optB86b-vdW predicts that P1 Te2 Ti2 (space group R$\bar{3}$m) has a cell volume per atom of 21.7 A^3/atom.

DFT (r2SCAN) gives Ba5 Ga6 O14 (space group Cmc2$_1$) a cell volume per atom of 16.2 A^3/atom.

DFT-PBEsol predicts that B4 Rh1 Ru2 Tc1 (space group P$\bar{6}$m2) has a cell volume per atom of 10.1 A^3/atom.

DFT (r2SCAN) gives P4 Ta1 V1 (space group Pmc2$_1$) a cell volume per atom of 15.2 A^3/atom.

hybrid DFT (HSE06) predicts that Cd1 Cs3 Ga1 Te4 (space group P2$_1$2$_1$2$_1$) has a cell volume per atom of 47.0 A^3/atom.

DFT (r2SCAN) gives Cd1 In2 Sn1 (space group P4/mmm) a cell volume per atom of 25.6 A^3/atom.

r²SCAN+rVV10 predicts that Ta1 Ti2 (space group P6/mmm) has a cell volume per atom of 17.5 A^3/atom.

r²SCAN+rVV10 gives As1 Ga2 Te1 (space group P$\bar{3}$m1) a cell volume per atom of 26.5 A^3/atom.

DFT (r2SCAN) gives B1 Ni4 Si1 (space group Pnma) a cell volume per atom of 9.7 A^3/atom.

DFT (r2SCAN) gives Ba1 Ge1 Si1 (space group P3m1) a cell volume per atom of 31.0 A^3/atom.

HSE06+D3 gives Al1 Ge3 Li1 (space group Pnma) a cell volume per atom of 19.3 A^3/atom.

r²SCAN+rVV10 predicts that Sc2 Sn1 Te1 (space group P6$_3$/mmc) has a cell volume per atom of 25.5 A^3/atom.

r²SCAN+rVV10 predicts that K6 Li1 Na2 S6 Sb3 Se6 (space group Fmm2) has a cell volume per atom of 27.1 A^3/atom.

DFT (r2SCAN) gives Mg2 S3 Zn1 (space group Imm2) a cell volume per atom of 21.6 A^3/atom.

r²SCANh gives Al2 Mg1 N4 Si1 (space group I$\bar{4}$2m) a cell volume per atom of 10.4 A^3/atom.

r²SCAN+rVV10 gives Ga2 Ge1 N4 Zn1 (space group Pmn2$_1$) a cell volume per atom of 11.3 A^3/atom.

DFT (r2SCAN) gives Ge1 Ti1 Zn1 (space group P4/nmm) a cell volume per atom of 15.4 A^3/atom.

DFT (r2SCAN) gives Nb1 O6 Sr2 Zr1 (space group C2/m) a cell volume per atom of 13.5 A^3/atom.

r²SCAN+rVV10 predicts that Ag6 Br8 Pb1 (space group Fm$\bar{3}$m) has a cell volume per atom of 25.5 A^3/atom.

r²SCAN+rVV10 predicts that Mo2 Ru1 Se4 (space group P$\bar{1}$) has a cell volume per atom of 21.2 A^3/atom.

DFT (r2SCAN) gives Dy2 S3 (space group R$\bar{3}$c) a cell volume per atom of 25.2 A^3/atom. Experimentally, Dy2 S3 (Pnma) has a volume of 21.40 Å³/atom (diffraction).

DFT (r2SCAN) gives Al6 Ga4 Ge36 Sr7 (space group P23) a cell volume per atom of 23.2 A^3/atom.

DFT (r2SCAN) gives Mo1 Ru1 Te1 Ti1 (space group P4/nmm) a cell volume per atom of 15.9 A^3/atom.

DFT (r2SCAN) gives Be1 Pt1 V6 (space group Pm$\bar{3}$) a cell volume per atom of 13.0 A^3/atom.